- ordered PbS0.5Se0.5(110) slab (P4/mmm, #123), 11.9 Å film: HSE03 calculated Eg (direct) 1.299 eV; vs experimental value: bulk PbS0.5Se0.5 (alloy, Fm-3m): band gap 0.33 eV (300 K)
- chalcopyrite CuGaSe2 (I-42d), (110) surface, 4.0 Å film: PBEsol calculated Eg (direct) 1.925 eV; vs experimental value: bulk CuGaSe2 (chalcopyrite, I-42d): band gap 1.73 eV (low temperature)
- zinc blende Si0.5Ge0.5(110) slab, 5.9 Å film, hydrogen-capped: vdW-DF-cx calculated Eg (direct) 1.631 eV
- zinc telluride (ZnTe) (P6422, #181), (10-10) face, 13.5 Å film: PBEsol calculated Eg (direct) 0.799 eV; vs experimental value: bulk ZnTe (F-43m): band gap 2.26 eV (298 K)
- AlSb (F-43m), (110) surface, 13.2 Å film: MS2 calculated Eg (direct) 1.554 eV; vs experimental value: bulk AlSb (zincblende, F-43m): smallest direct gap 2.3 eV (295 K, critical point E0, electroreflectance)
- Si3C2Ge (C2221), (110) surface, 9.1 Å film: HSE06@PBE calculated Eg (direct) 1.313 eV
- ordered SnS0.5Se0.5(100) slab (Pmn21, #31), 4.1 Å film: PBEsol calculated Eg (direct) 0.999 eV
- 6H-CdI2 (P-3m1), sheet, 1 layer: HSE06+D3(BJ) calculated Eg (direct) 3.681 eV; vs experimental value: CdI2 (P63mc): smallest direct gap 3.8 eV (at an unstated temperature, by optical reflectivity, on a single crystal)
- ordered In0.5Ga0.5Se (R3m, #160), sheet, 2 layers: HSE06@PBE calculated Eg (direct) 1.726 eV
- GeSc2Se2Te2 (Imm2), (100) surface, 8.4 Å film: HSEsol calculated Eg (direct) 1.039 eV
- Ga3AlPAs3 (Cm): r²SCAN calculated Eg (direct) 1.411 eV
- NaLiGa2Te4 (I-4, #82): PBEsol calculated Eg (direct) 1.631 eV
- aluminum arsenide (AlAs): HSE06 calculated Eg (direct) 2.633 eV; vs experimental value: smallest direct gap 3.1 eV (zincblende, low temperature)
- zinc-blende CdS (F-43m), (110) surface, 6.2 Å film: HSE06@PBE calculated Eg (direct) 2.633 eV; vs experimental value: bulk CdS (cubic, F-43m): band gap 2.5 eV (direct)
- In3GaTe2Se2 (C2, #5): LDA calculated Eg (direct) 0.229 eV
- stishovite (silica) (P42/mnm, #136), (110) face, 15.0 Å film: HSE06@PBE calculated Eg (direct) 5.839 eV; vs experimental value: bulk SiO2 (P42/mnm): optical gap 8.75 eV (single crystal, 290 K, optical absorption threshold)
- ZrSnS4 (P2/m, #10), sheet, 2 layers: r²SCAN+rVV10 calculated Eg (direct) 1.244 eV
- LiNbO3-type lithium tantalate(11-20) slab, 5.1 Å film: PBE calculated Eg (direct) 3.882 eV; vs experimental value: bulk LiTaO3 (R3c): smallest direct gap 4.9 eV (298 K)
- indium monosulfide (InS) (P63/mmc, #194), sheet, 2 layers: HSE06@PBE calculated Eg (direct) 2.194 eV; vs experimental value: bulk InS (β, orthorhombic): smallest direct gap 2.58 eV
- HfMoN2O2(001) slab (C2/m, #12), 13.0 Å film: PBE0@PBE calculated Eg (direct) 3.275 eV
- Sb2Se2Te (R3m, #160): HSE06 (remark: doubtful: the step to a band edge, which was taken from another method's bands, may not hold here) calculated Eg (direct) 0.255 eV
- GaAl2As3 (I-4m2), (100) surface, 6.0 Å film: HSE06 calculated Eg (direct) 1.248 eV
- orthorhombic magnesium silicon nitride(010) slab, 9.7 Å film: HSE06@PBE calculated Eg (direct) 4.387 eV; vs experimental value: MgSiN2 (Pna21): smallest direct gap 6.35 eV (film, optical transmittance)
- CuPt-ordered In2AsSb (R3m), (11-20) surface, 9.1 Å film: HSE06 calculated Eg (direct) 1.216 eV; vs experimental value: InAs0.50Sb0.50 (alloy, zinc blende, F-43m): band gap 0.11 eV (film, 5 K, magneto-infrared transmission)
- M'-LuTaO4 (P2/c): r²SCAN calculated Eg (direct) 4.878 eV
- scheelite lanthanum niobate(001) slab, 5.9 Å film: PBE0@PBE calculated Eg (direct) 7.069 eV; vs experimental value: bulk LaNbO4 (monoclinic fergusonite, C2/c): band gap 4.35 eV (powder, UV-vis diffuse reflectance)
- sodium orthovanadate (Na3VO4) (I-42m, #121), (100) face, 12.5 Å film: PBE calculated Eg (direct) 2.319 eV
- Al2NP(11-20) slab (P3m1, #156), 6.9 Å film: LDA calculated Eg (direct) 1.492 eV
- disilicon dinitride oxide (Si2N2O) (Cmc21, #36), (010) face, 11.0 Å film: PBE+D4 calculated Eg (direct) 3.245 eV
- ZnO (P42/mnm), (100) surface, 5.6 Å film: PBE0@PBE calculated Eg (direct) 4.050 eV; vs experimental value: bulk ZnO (P63mc): band gap 3.2 eV (300 K)
- columbite titanium dioxide(100) slab, 9.2 Å film: HSE03 calculated Eg (direct) 3.579 eV; vs experimental value: bulk TiO2 (anatase, I41/amd): smallest direct gap 3.98 eV (experiment quoted from earlier work)
- zinc tungstate (ZnWO4) (P2/c, #13): PBE calculated Eg (direct) 2.869 eV